Calculated properties

CdZn$_{2}$SeTe$_{2}$ (P2), +2.4% strain along [010], no Poisson relaxation
functional: HSE06
calculated band gap: 0.9 eV

ordered In$_{0.5}$Al$_{0.25}$Ga$_{0.25}$S (Cm), ε$_{biax}$ = +1% in the (010) plane
functional: HSE06
calculated band gap: 1.7 eV

MnBeZn2O4 (I-42m), -0.8% uniaxial strain along [110]
functional: HSE06
calculated band gap: 2.2 eV

ordered CdS$_{0.75}$Se$_{0.25}$ (Pmm2)
functional: PBEsol
calculated band gap: 0.8 eV

ordered In$_{0.875}$Al$_{0.125}$P (R3m), in the In$_{7}$AlAs$_{8}$ lattice
functional: HSE06
calculated band gap: 0.9 eV

CsMgCl$_{3}$ (Pm$\bar{3}$m), in the CsCdCl$_{3}$ lattice
functional: evGW0@r²SCAN
calculated band gap: 7.0 eV
measured: unstrained CsMgCl3 (P63/mmc): band gap = 8.5 eV

AgRu7 (P4/mmm)
functional: HSE12
calculated band gap: 0.0 eV

α-N (Pa-3), at 3 GPa
functional: DD-RSH-CAM
calculated band gap: 13.8 eV
measured: N2 (Pa-3): optical gap = 8.5 eV (film, 6 K, VUV absorption)

BeHgZnS$_{3}$ (Imm2)
functional: HSE06
calculated band gap: 2.4 eV

Ta$_{2}$TiWSi$_{4}$ (Pmm2)
functional: PBEsol
calculated band gap: 0.0 eV

FeCoAl$_{2}$ (Fm$\bar{3}$m), P = 10 GPa
functional: HSE12
calculated band gap: 0.0 eV

Sc4BS3 (Cmmm)
functional: PBEsol
calculated band gap: 0.0 eV

ordered Mg$_{0.5}$Zn$_{0.5}$SnSe$_{1.5}$Te$_{0.5}$ (Cm)
functional: HSE12s
calculated band gap: 1.3 eV

Hf3SSe4Te (P3m1)
functional: HSE06+D3(BJ)
calculated band gap: 0.0 eV

V$_{2}$PdCu (P4/mmm), in the V$_{2}$NiCu lattice
functional: HSE06
calculated band gap: 0.0 eV

Ga3AlN4 (P3m1), -2.4% biaxial strain in the (0001) plane
functional: PBEsol
calculated band gap: 2.4 eV
measured: Ga3AlN4 (alloy, P63mc): band gap = 3.95 eV (film, 106 nm, 300 K, spectroscopic ellipsometry)

ZrTi$_{2}$Pt$_{3}$Si$_{3}$ (P3m1), ε$_{biax}$ = +2% in the (0001) plane
functional: LDA
calculated band gap: 0.8 eV

TiAu$_{5}$ (Cmmm), P = 15 GPa
functional: r2SCAN
calculated band gap: 0.0 eV

Tl$_{3}$SbS$_{3}$ (Cm)
functional: HSE06
calculated band gap: 0.0 eV
measured: Tl3SbS3 (R3m): band gap = 1.78 eV (optical spectroscopy)

Hf2V2CN2 (Imm2), on the lattice of Hf2Nb2CN2
functional: r2SCAN
calculated band gap: 0.0 eV

MgGeO3 (P21/m)
functional: HSE06+D3
calculated band gap: 5.2 eV
measured: MgGeO3 (Pbca): optical gap = 5.68 eV (polycrystal, 295 K, diffuse reflectance)

Hf2RuRh (P4/mmm)
functional: MS-PBEl
calculated band gap: 0.0 eV

ZnPbTe$_{2}$ (P$\bar{4}$m2)
functional: HSE06
calculated band gap: 0.8 eV

Cs$_{3}$ClBr$_{2}$ (P$\bar{3}$m1)
functional: DD-r²SCANH
calculated band gap: 7.6 eV